| crystal | symmetry | system | functional | remark | result | experiment |
|---|---|---|---|---|---|---|
| In2GaP2As | P3m1 | in the In2GaP2Sb lattice | DFT (LDA) | - | calculated bandgap energy 0.00 eV | - |
| TiS | P-6m2 | under uniaxial strain of -2% in the [0001] direction | DFT (PBEsol) | doubtful | mean density of states in a window of roughly ±0.2 eV centred on EF 0.210 states/eV per atom | - |
| Sc2O3 | R-3 | P = 4 GPa | PET-MAD-S 1.6 (machine-learned potential) | - | volume 11.9 Å3/atom | Sc2O3 (Ia-3) at ambient pressure: volume 11.96 Å³/atom (diffraction) |
| NaGaBiI | P63mc | - | DFT (PBE) | - | calculated bandgap energy 0.00 eV | - |